Compound & Space group & System & experimental value & Functional & Atomic volume [Å^3/atom] \\
\hline
B7NAs6 & R3 & - & - & PBEsol & 12.2 \\
In2GaNSb2 & P3m1, No. 156 & ε_biax = +1.5% in the (11-20) plane & - & LDA & 25.5 \\
hcp Cu & - & - & Cu (Fm-3m): volume 11.81 Å³/atom (diffraction) & EAM (force field) & 12.0 \\
NaLiSc2Te4 & I-4 & - & - & r2SCAN & 36.4 \\